Computed values

* Co2P in P4/nmm: r2SCAN crystallographic density D_x 7.61 g/cm3, cohesive energy (E_coh) 4.64 eV per atom, electronic density of states at the Fermi level N(E_F) 0.351 per eV per atom; vs measured: Co2P (Pnma): density 7.55 g/cm³ (X-ray)
* KZnP in P63/mmc: r2SCAN average volume per atom 24.1 A^3/atom; vs measured: volume 24.48 Å³/atom (diffraction)
* Li2Ga2TiGeO8 in P222_1: r2SCAN heat of formation -2.38 eV per atom
* YMnFeSi2 in I-4m2: r2SCAN heat of formation -0.61 eV per atom
* PbZr2O6 in P21/c: r2SCAN bulk modulus 167 GPa
* LaPd3S4 in Pm-3n: r2SCAN net magnetization 0.00 μB per atom
* Pd8BrF15 in R3: r2SCAN0 net magnetization 0.00 μB per atom
* Sr3Al2O5Te in P4/mmm: HSE06 computed band-gap energy 1.50 eV
* LuYAl2O6 in Pmc21: HSE06 computed band-gap energy 7.57 eV
* ZnGa2GeAsP3 in Cm: r2SCAN shear elastic modulus 54 GPa, Young's modulus of elasticity 133 GPa
* GeSi2 in Cmcm: r2SCAN net magnetization 0.00 μB per atom
* Sr5CuIr4O18 in P1: r2SCAN crystallographic density D_x 6.48 g/cm3, energy relative to competing phases 42 meV per atom, cohesive energy (E_coh) 4.97 eV per atom
* Cs7CuSn8I8O48 in P3: r2SCANh average volume per atom 18.4 A^3/atom
* Mg3SbN in Pm-3m, start: r²SCAN: GW (G0W0@r2SCAN) computed band-gap energy 1.76 eV; vs measured: Mg3SbN (Pm-3m): smallest direct gap 1.3 eV (film, 295 K, optical absorption onset)
* Tl11CuPa4F32 in Cm, (011) slab: r2SCAN surface energy σ 0.16 J/m²
* Li2CaO2 in P-3m1: r2SCAN electronic part of the relative permittivity at the r²SCAN level 3.13